First-principles data

Ag1 Cu1 F3 in C2/c, No. 15 | r²SCAN and HSE06 | electronic contribution to the dielectric constant: 2.79 | ionic dielectric constant: 4.98 | optical index n: 1.67 | refractive index anisotropy (Δn): 0.058 | sub-bandgap reflectance: 0.063 | clamped-ion polarisability: 5.56 Å³ per formula unit
Lu2O2(O2) in C2/m | r2SCAN | electronic contribution to the dielectric constant: 3.97 | ionic dielectric constant: 6.63 | optical index n: 1.99 | refractive index anisotropy (Δn): 0.162 | sub-bandgap reflectance: 0.110 | clamped-ion polarisability: 8.63 Å³ per formula unit
huntite-type ErFe₃(BO₃)₄ in No. 155 | r²SCAN+U and HSE06 | electronic contribution to the dielectric constant: 3.83 | ionic dielectric constant: 10.4 | optical index n: 1.96 | refractive index anisotropy (Δn): 0.077 | sub-bandgap reflectance: 0.105 | clamped-ion polarisability: 23.0 Å³ per formula unit
double perovskite LiSm$_{2}$IrO$_{6}$ | HSE06 | electronic contribution to the dielectric constant: 5.19 | optical index n: 2.28 | refractive index anisotropy (Δn): 0.153 | sub-bandgap reflectance: 0.152 | clamped-ion polarisability: 16.3 Å³ per formula unit
O2 Te1 in P$\bar{1}$, No. 2 | HSE06 | electronic contribution to the dielectric constant: 4.62 | optical index n: 2.15 | refractive index anisotropy (Δn): 0.375 | sub-bandgap reflectance: 0.133 | clamped-ion polarisability: 5.89 Å³ per formula unit [experiment: O2 Te1 (P41212): refractive index 2.27 (at 633 nm); O2 Te1 (alpha, tetragonal paratellurite, P41212): electronic permittivity 5.38 (single crystal, along c, 300 K, FT-IR reflectance); O2 Te1 (tellurite, Pbca): size of the birefringence 0.35 (single crystal, at 671 nm)]
La1 O6 Te1 Y1 in P$\bar{3}$1c, No. 163 | HSE06 | electronic contribution to the dielectric constant: 3.47 | optical index n: 1.86 | refractive index anisotropy (Δn): 0.091 | sub-bandgap reflectance: 0.091 | clamped-ion polarisability: 14.5 Å³ per formula unit
Ca4Al2Si2O11 in C2 | HSE06 | electronic contribution to the dielectric constant: 3.10 | optical index n: 1.76 | refractive index anisotropy (Δn): 0.022 | sub-bandgap reflectance: 0.076 | clamped-ion polarisability: 20.2 Å³ per formula unit
LaVOS2 in C2/m | r²SCAN+U and PBEsol+U | electronic contribution to the dielectric constant: 8.85 | ionic dielectric constant: 11.1 | optical index n: 2.98 | refractive index anisotropy (Δn): 0.252 | sub-bandgap reflectance: 0.247 | clamped-ion polarisability: 15.3 Å³ per formula unit
PbCl2-type BaBr$_{2}$ | r²SCAN and r²SCAN+rVV10 | electronic contribution to the dielectric constant: 3.49 | ionic dielectric constant: 5.88 | optical index n: 1.87 | refractive index anisotropy (Δn): 0.013 | sub-bandgap reflectance: 0.091 | clamped-ion polarisability: 10.9 Å³ per formula unit [experiment: refractive index 1.75 (single value)]
Cr1 Cu1 Ge1 S4 in Imma, No. 74 | HSE06 | electronic contribution to the dielectric constant: 9.19 | optical index n: 3.03 | refractive index anisotropy (Δn): 0.061 | sub-bandgap reflectance: 0.254 | clamped-ion polarisability: 21.4 Å³ per formula unit
Sr2CrNbO6 in Fm-3m | HSE06 | electronic contribution to the dielectric constant: 4.70 | optical index n: 2.17 | refractive index anisotropy (Δn): 0.000 | sub-bandgap reflectance: 0.136 | clamped-ion polarisability: 16.2 Å³ per formula unit
In2 Se5 in C2/m, No. 12 | r²SCAN and r²SCAN+rVV10 (remark: has imaginary modes) | electronic contribution to the dielectric constant: 9.37 | optical index n: 3.06 | refractive index anisotropy (Δn): 1.058 | sub-bandgap reflectance: 0.257 | clamped-ion polarisability: 33.5 Å³ per formula unit | highest longitudinal-optic (LO) polar mode frequency: 258 cm^-1
Ag1 F6 Sr1 Zn1 in C2/c, No. 15 | HSE06 | electronic contribution to the dielectric constant: 2.32 | optical index n: 1.52 | refractive index anisotropy (Δn): 0.145 | sub-bandgap reflectance: 0.043 | clamped-ion polarisability: 10.1 Å³ per formula unit
Ni5SnO4(BO3)2 in Pnma | r²SCAN+U and HSE06 | electronic contribution to the dielectric constant: 3.88 | ionic dielectric constant: 4.58 | optical index n: 1.97 | refractive index anisotropy (Δn): 0.054 | sub-bandgap reflectance: 0.107 | clamped-ion polarisability: 20.5 Å³ per formula unit
bromellite (BeO) | HSE06 | electronic contribution to the dielectric constant: 2.94 | optical index n: 1.71 | refractive index anisotropy (Δn): 0.016 | sub-bandgap reflectance: 0.069 | clamped-ion polarisability: 1.28 Å³ per formula unit [experiment: electronic permittivity 3 (alpha, 300 K, approximate), refractive index 1.724 (at 589 nm), size of the birefringence 0.015 (bromellite, at 589 nm)]
La3MoO7 in P212121 | HSE06 | electronic contribution to the dielectric constant: 4.52 | optical index n: 2.12 | refractive index anisotropy (Δn): 0.067 | sub-bandgap reflectance: 0.130 | clamped-ion polarisability: 21.2 Å³ per formula unit
P1 S2 Se1 Zn1 in C2/m, No. 12 | r²SCAN and r²SCAN+rVV10 | electronic contribution to the dielectric constant: 6.45 | ionic dielectric constant: 7.68 | optical index n: 2.54 | refractive index anisotropy (Δn): 0.618 | sub-bandgap reflectance: 0.189 | clamped-ion polarisability: 16.2 Å³ per formula unit
Ba2SrTi3O9 in Cmm2 | r2SCAN (remark: has imaginary modes) | electronic contribution to the dielectric constant: 5.50 | optical index n: 2.35 | refractive index anisotropy (Δn): 0.120 | sub-bandgap reflectance: 0.162 | clamped-ion polarisability: 27.1 Å³ per formula unit | highest longitudinal-optic (LO) polar mode frequency: 752 cm^-1
Sr2MnTiO6 in Fm-3m | HSE06 | electronic contribution to the dielectric constant: 5.79 | optical index n: 2.41 | refractive index anisotropy (Δn): 0.000 | sub-bandgap reflectance: 0.170 | clamped-ion polarisability: 16.8 Å³ per formula unit
In1 O4 Sb1 in P2$_{1}$/c, No. 14 | HSE06 | electronic contribution to the dielectric constant: 3.93 | optical index n: 1.98 | refractive index anisotropy (Δn): 0.086 | sub-bandgap reflectance: 0.109 | clamped-ion polarisability: 8.65 Å³ per formula unit
double perovskite La$_{2}$CoIrO$_{6}$ | PBEsol+U | electronic contribution to the dielectric constant: 8.67 | ionic dielectric constant: 13.3 | optical index n: 2.94 | refractive index anisotropy (Δn): 0.326 | sub-bandgap reflectance: 0.243 | clamped-ion polarisability: 21.2 Å³ per formula unit
Ba2 Ca1 O6 W1 in Fm$\bar{3}$m, No. 225 | r2SCAN (remark: has imaginary modes) | electronic contribution to the dielectric constant: 4.17 | optical index n: 2.04 | refractive index anisotropy (Δn): 0.000 | sub-bandgap reflectance: 0.117 | clamped-ion polarisability: 18.2 Å³ per formula unit | highest longitudinal-optic (LO) polar mode frequency: 729 cm^-1
CaFe2Si4O12 in C2 | r²SCAN+U and HSE06 | electronic contribution to the dielectric constant: 3.21 | ionic dielectric constant: 5.58 | optical index n: 1.79 | refractive index anisotropy (Δn): 0.037 | sub-bandgap reflectance: 0.080 | clamped-ion polarisability: 21.8 Å³ per formula unit
Ba1 Cu1 Er1 S3 in Cmcm, No. 63 | r2SCAN | electronic contribution to the dielectric constant: 6.06 | ionic dielectric constant: 8.16 | optical index n: 2.46 | refractive index anisotropy (Δn): 0.153 | sub-bandgap reflectance: 0.178 | clamped-ion polarisability: 20.5 Å³ per formula unit
Ca6 S5 in C2/m, No. 12 | r²SCAN and r²SCAN+rVV10 | electronic contribution to the dielectric constant: 6.53 | ionic dielectric constant: 6.01 | optical index n: 2.56 | refractive index anisotropy (Δn): 0.011 | sub-bandgap reflectance: 0.192 | clamped-ion polarisability: 42.0 Å³ per formula unit
Cr3 O24 P6 Ti4 in P$\bar{1}$, No. 2 | HSE06 | electronic contribution to the dielectric constant: 3.21 | optical index n: 1.79 | refractive index anisotropy (Δn): 0.050 | sub-bandgap reflectance: 0.081 | clamped-ion polarisability: 43.5 Å³ per formula unit
BaSrMgAs2 in Cmc21 | HSE06 | electronic contribution to the dielectric constant: 7.74 | optical index n: 2.78 | refractive index anisotropy (Δn): 0.069 | sub-bandgap reflectance: 0.222 | clamped-ion polarisability: 25.0 Å³ per formula unit
Ag1 Ba2 O6 W1 in C2/m, No. 12 | r²SCAN and HSE06 | electronic contribution to the dielectric constant: 5.95 | ionic dielectric constant: 24.6 | optical index n: 2.44 | refractive index anisotropy (Δn): 0.579 | sub-bandgap reflectance: 0.175 | clamped-ion polarisability: 21.7 Å³ per formula unit
BiAuO3 in Pbcm | r2SCAN | electronic contribution to the dielectric constant: 7.01 | ionic dielectric constant: 19.8 | optical index n: 2.65 | refractive index anisotropy (Δn): 0.480 | sub-bandgap reflectance: 0.204 | clamped-ion polarisability: 11.8 Å³ per formula unit
Se1 Te1 Zn2 in P3m1, No. 156 | HSE06 | electronic contribution to the dielectric constant: 6.65 | optical index n: 2.58 | refractive index anisotropy (Δn): 0.030 | sub-bandgap reflectance: 0.195 | clamped-ion polarisability: 15.8 Å³ per formula unit
Cr3 Mn3 O8 in C2/m, No. 12 | r²SCAN+U and HSE06 | electronic contribution to the dielectric constant: 4.65 | ionic dielectric constant: 5.25 | optical index n: 2.16 | refractive index anisotropy (Δn): 0.089 | sub-bandgap reflectance: 0.134 | clamped-ion polarisability: 19.9 Å³ per formula unit
I2O5 in P21/c | HSE06 | electronic contribution to the dielectric constant: 4.32 | optical index n: 2.08 | refractive index anisotropy (Δn): 0.367 | sub-bandgap reflectance: 0.123 | clamped-ion polarisability: 13.8 Å³ per formula unit